OFR2 predicts that B1 In2 Ir2 [Immm] (remark: doubtful: it includes the strain energy of another functional's geometry) has a ΔEf of -0.27 eV atom⁻¹.
PBEsol+U+D3(BJ)-ATM gives Cu2 Lu1 O2 Sc1 Se2 [P4mm] (remark: without LO-TO splitting) a highest-frequency Γ mode without LO–TO splitting of 568 cm⁻¹.
PET-MAD-S 1.6 (machine-learned potential) predicts that Si3Ge2Sn [I-4m2] has a cell volume per atom of 23.2 Å³/atom.
HSE06+D3(BJ) gives Hf1 Mo1 S4 [Pm] a computed band gap Eg of 0.00 eV.
LDA predicts that Al1 Mg1 Ni2 [P4/mmm] (uniaxial ε_[110] = +2.25%, ε⊥ = 0) has a D(E) averaged from about 0.2 eV below to about 0.2 eV above EF of 0.538 states/eV per atom, a ⟨vF⟩ of 4.953 10⁵ m/s, a strain energy per atom of 4.135 meV atom⁻¹ and a stress along the uniaxial loading direction (positive for tension) of 4.856 GPa.
r2SCAN gives C4 Nb2 Ti1 W1 [Pmm2] a ΔEf of -0.23 eV atom⁻¹.
PBEsol predicts that Bi1 Br6 K1 Na2 [R3] has an incompressibility of 15 GPa.
r2SCAN predicts that Bi6 Ca4 O13 [Amm2] has a computed min. direct gap of 2.277 eV. Experimentally, it has a band gap of 2.82 eV (powder, diffuse reflectance).
LDA gives Cl6 Li1 Ru1 [P-1] a magnetic moment per atom of 0.00 μ_B/atom.
PET-MAD-S 1.6 (machine-learned potential) gives In1 Ti5 [P4/mmm] a c11 of 87.67 GPa, a c12 of 124.8 GPa, a c13 of 82.21 GPa, a c33 of 136.8 GPa and a c44 of 56.42 GPa.
HSEsol predicts that BaHfAs2O8 [C2/m] (at 4 GPa) has a computed band gap Eg of 5.98 eV.
vdW-DF3-opt2 predicts that O4 Sn1 W1 [Pnna] ((001)-plane biaxial strain: +0.5%) has a computed band gap Eg of 1.70 eV. Measurements on unstrained O4 Sn1 W1 (α, Pnna) find a band gap of 1.7 eV (approximate).